{"formula": "CuOZn3", "sg": "Pm-3m, No. 221", "case": "lattice parameters set to Ni3CuO values", "xc": "BEEF-vdW", "average DOS within approximately ±0.2 eV of the Fermi level [states/eV per atom]": 0.218, "G_Hill [GPa]": 51.98, "Young's modulus E in the Hill approximation [GPa]": 146.0, "c11 [GPa]": 353.0, "c12 [GPa]": 205.0, "c44 [GPa]": 40.89}
{"formula": "Au7Cu", "sg": "I4/mmm, No. 139", "xc": "DFT-r2SCAN", "lowest Γ-point phonon frequency excluding acoustic modes (imaginary reported as negative) [cm^-1]": 50.44}
{"formula": "C3NbTi3", "sg": "Cmcm, No. 63", "xc": "DFT-PBEsol", "lowest Γ-point phonon frequency excluding acoustic modes (imaginary reported as negative) [cm^-1]": 168.3}
{"formula": "Hg5MgS3Te3", "sg": "P3m1, No. 156", "xc": "DFT-PBEsol", "average volume per atom [A^3/atom]": 29.6}
{"formula": "C6H16Al2Cl4N2", "sg": "P-1, No. 2", "case": "at 1.5 gigapascals", "xc": "TASK", "hole effective mass m_h* harmonically averaged over directions [mₑ]": 2.893}
{"formula": "BrI", "sg": "Cmcm, No. 63", "case": "optimized starting from the Cmc2_1 phase", "xc": "r2SCAN+D3(BJ)", "E_form [eV atom⁻¹]": -0.34, "observed": "BrI (Cmc21): formation enthalpy = -10.5 kJ/mol (298 K)"}
{"formula": "AlCa2CoO6", "sg": "C2/m, No. 12", "xc": "SevenNet-0 (machine-learned potential)", "remark": "without LO-TO splitting", "maximum zone-center phonon frequency (no LO-TO splitting) [cm^-1]": 595}
{"formula": "Hf4MnTa4Ti7", "sg": "P-43m, No. 215", "case": "lattice parameters set to Hf4Ta4MnRu7 values", "xc": "DFT-PBEsol", "average DOS within approximately ±0.4 eV of the Fermi level [states/eV per atom]": 1.497}
{"formula": "Hf2SSe7V2", "sg": "P3m1, No. 156", "xc": "rev-vdW-DF2", "remark": "doubtful: the cell isn't fully relaxed", "average DOS within approximately ±0.4 eV of the Fermi level [states/eV per atom]": 0.436, "spin polarization P close to the Fermi level [%]": -15.19, "max. atomic spin moment m_s [Bohr magnetons]": 0.972}
{"formula": "Ag2MgO4Si", "sg": "I-4, No. 82", "case": "at 8 gigapascals", "xc": "optB88-vdW", "remark": "doubtful", "hole effective mass m_h* harmonically averaged over directions [mₑ]": 2.452}
{"formula": "BaCuS3Sc", "sg": "Cmcm, No. 63", "xc": "BLYP", "remark": "doubtful: it includes the strain energy of another functional's geometry", "E_form [eV atom⁻¹]": -1.81}
{"formula": "TlInSn2Bi2", "sg": "Cm", "xc": "DFT-PBEsol", "average volume per atom [A^3/atom]": 28.3}
{"formula": "CuPd7", "sg": "I4/mmm, No. 139", "xc": "GFN1-xTB (tight binding)", "G_Hill [GPa]": 21.85, "Young's modulus E in the Hill approximation [GPa]": 62.28, "c11 [GPa]": 154.3, "c12 [GPa]": 132.0, "c13 [GPa]": 130.8, "c33 [GPa]": 156.9}
{"formula": "ErPdBi", "sg": "F-43m", "xc": "PBEsol+SOC", "net spin moment [μ_B/atom]": 0.84}
{"formula": "LiNi5P", "sg": "P4/mmm, No. 123", "case": "+1.5% axial strain in the [110] direction", "xc": "DFT-r2SCAN", "average volume per atom [A^3/atom]": 11.1}
{"formula": "hexagonal lanthanum oxide", "sg": "P-3m1, No. 164", "case": "+1.5% shear, axes [1-100] and [0001]", "xc": "DFT-r2SCAN", "remark": "doubtful", "electron band mass [mₑ]": 1.34}
{"formula": "MgPd2Zr", "sg": "Cmmm, No. 65", "xc": "DFT-PBEsol", "average DOS within approximately ±0.4 eV of the Fermi level [states/eV per atom]": 0.619, "energy relative to the ordered P4/mmm structure [meV per atom]": 3.800}
{"formula": "cesium orthovanadate", "sg": "Imm2, No. 44", "case": "lattice parameters set to Cs3TaO4 values", "xc": "DFT-HSE06", "calculated energy gap [eV]": 4.54}
{"formula": "N8Si3Sn3", "sg": "C2, No. 5", "case": "+1% axial strain in the [001] direction", "xc": "GW (G₀W₀@r2SCAN)", "calculated minimum vertical band gap [eV]": 3.028}
{"formula": "Cu4GeSnTe6", "sg": "Cm, No. 8", "xc": "BEEF-vdW", "average DOS within approximately ±0.4 eV of the Fermi level [states/eV per atom]": 0.228}
{"formula": "BiIrSbZr6", "sg": "P-62m, No. 189", "xc": "DFT-r2SCAN", "average DOS within approximately ±0.4 eV of the Fermi level [states/eV per atom]": 0.737, "energy relative to the ordered P-6 structure [meV per atom]": 0.342}
{"formula": "Al4BPSb4", "sg": "R3m, No. 160", "xc": "DFT-PBEsol", "E_form [eV atom⁻¹]": 0.03}
{"formula": "T-yttrium niobate", "case": "at 1.5 gigapascals", "xc": "DFT-HSE06", "average volume per atom [A^3/atom]": 12.2, "observed": "YNbO4 (C2/c) at ambient pressure: volume = 12.36 Å³/atom (diffraction)"}
{"formula": "As2BGa", "sg": "R3m, No. 160", "xc": "DFT-r2SCAN", "G_Hill [GPa]": 67.29, "Young's modulus E in the Hill approximation [GPa]": 163.1, "c11 [GPa]": 182.3, "c12 [GPa]": 44.19, "c13 [GPa]": 40.94}